CuLuS2 [P63mc, #186] / hybrid DFT (HSE06) / calculated electronic band gap: 2.3 eV
DyGe2Rh [Immm, #71] / DFT (r2SCAN) (remark: 4f levels left out) / calculated electronic band gap: 0.0 eV
CsTe2Y [P63/mmc, #194] / G0W0 with spin-orbit coupling / calculated electronic band gap: 2.4 eV
Cu3PSe4 [Pmn21] / DFT (r2SCAN) / calculated electronic band gap: 0.3 eV; vs expt.: band gap = 1.4 eV (powder, 295 K, diffuse reflectance)
BaCoF6 [R-3m, #166] / DFT (r2SCAN) / calculated electronic band gap: 1.0 eV
AuLiNa2S2 [Ibam, #72] / DD-r2SCANH with spin-orbit coupling / calculated electronic band gap: 4.2 eV
BiI3Sr3 [R-3c, #167] / hybrid DFT (HSE06) / calculated electronic band gap: 1.1 eV
α-NaFeO2-type HfN2Sr [R-3m, #166] / hybrid DFT (HSE06) / calculated electronic band gap: 1.2 eV